Simulation summary

compound & space group & system & method & remark & result & observed \\
\hline
ZrHf$_3$O$_8$ & P-4m2 & under biaxial strain of -2% in the (100) plane & r2SCAN meta-GGA & - & calculated band gap 4.8 eV & - \\
hexagonal molybdenum phosphide & - & under biaxial strain of -2.4% in the (0001) plane & PET-MAD-S 1.6 (machine-learned potential) & - & lowest optical phonon at the zone centre (negative if imaginary) 349.2 cm⁻¹ & - \\
L12 Co$_3$Nb & - & - & DFT (PBEsol) & - & density 9.732 g/cm³; mean distance to the nearest neighbour 2.534 Å; lattice constant a 3.583 Å; mean distance from the Co site to its 12 nearest neighbours 2.534 Å & - \\
coesite (SiO2) & C2/c & -4.5% biaxial strain in the (001) plane, other dimensions held & MACE-MPA-0 (machine-learned potential) & without LO-TO splitting & top optical phonon 1311 cm⁻¹ & unstrained SiO2 (P42/mnm): highest zone-centre phonon 966.2 cm⁻¹ (Raman) \\
Al$_2$GaScO$_6$ & R3 & - & RPBE & - & mean electron mass 0.43 electron masses & - \\
SnTiCa$_2$O$_6$ & P4mm & - & rVV10 & doubtful: the cell is unstable against strain in DFT & elastic constant C11 195.7 GPa; elastic constant C12 91.30 GPa; elastic constant C13 73.46 GPa; elastic constant C33 66.25 GPa; elastic constant C44 -39.27 GPa & - \\
Ge$_2$SiC & P3m1 & pressurized to 1 GPa & rev-vdW-DF2 & - & change in volume -1.780 % & - \\
PbSnGe$_2$ & Pmm2 & - & DFT (PBE) & - & energy of formation 0.2 eV per atom & - \\
AuPd$_2$ & Immm & +6.75% shear deformation between [100] and [010] & DFT (PBE) & - & lowest optical phonon at the zone centre (negative if imaginary) 87.78 cm⁻¹ & - \\
NiPtCoCu & Pmmm & - & DFT (PBEsol) & - & density of states at the Fermi level 1.349 states/eV per atom; mean Fermi velocity 2.563 10⁵ m/s; spin polarisation near the Fermi level -62.28 %; largest spin moment on one atom 1.720 μB & - \\
Al$_4$Te$_2$SeS & P31m & - & DFT-LDA & - & mean electron mass 0.51 electron masses & - \\
AlGa$_3$As$_3$Sb & Cm & uniaxial [001] strain of +1.6% & DFT (PBEsol) & doubtful: the gap is so narrow that the bands may be inverted & hole mass (harmonic mean over directions) 0.064 m_e & - \\
NiCo$_3$Fe$_2$ & Cm & under biaxial strain of +1.5% in the (100) plane & EAM (force field) & - & energy relative to the unstrained cell 3.568 meV/atom; mean in-plane stress, positive in tension 3.334 GPa & - \\
SnSi$_5$C$_4$Ge$_2$ & P3m1 & under biaxial strain of +3% in the (10-10) plane & GFN1-xTB (tight binding) & - & density of states within about 0.4 eV of the Fermi level 0.137 states/eV per atom; energy relative to the unstrained cell 20.75 meV/atom; mean in-plane stress, positive in tension 6.741 GPa & - \\
MoSSe & - & freestanding sheet & HSE06@PBE & - & calculated smallest direct gap 2.032 eV & - \\
MnFeNi2P2 & Pmn21 & -2% uniaxial strain along [100] & DFT (PBE) & - & calculated band gap 0.0 eV & - \\
Ca$_2$KRbF$_6$ & Fm-3m & - & PW91 & - & mean electron mass 0.54 electron masses & - \\
TlSe-type GaInSe$_2$ & - & - & rev-vdW-DF2 & doubtful & energy relative to the Cm structure 8.15 meV/atom & - \\
PdFe3 & R-3m & - & DFT (PBEsol) & - & volume 12 Å³ per atom & PdFe3 (Pm-3m): volume 13.91 Å³/atom (diffraction) \\
InGa3N4 & Amm2 & -0.5% biaxial strain in the (010) plane & HSE06@PBE & - & calculated smallest direct gap 1.759 eV & InGa3N4 (alloy, P63mc): band gap 2.55 eV (film, 105 nm, 295 K, optical transmission) \\
Pb$_2$RbCsBr$_6$ & P4/mmm & - & r2SCAN meta-GGA & - & mean electron mass 0.22 electron masses & - \\
Re$_2$V$_2$TaSc & Imm2 & pressurized to 8 GPa & rSCAN & - & calculated band gap 0.0 eV & - \\
SnMoS4 & P2/m & - & SCAN & - & density of states within about 0.2 eV of the Fermi level 0.380 states/eV per atom & - \\
AgNO2 & Imm2 & +2.4% uniaxial strain along [100] & rVV10 & - & lowest optical phonon at the zone centre (negative if imaginary) 50.36 cm⁻¹ & - \\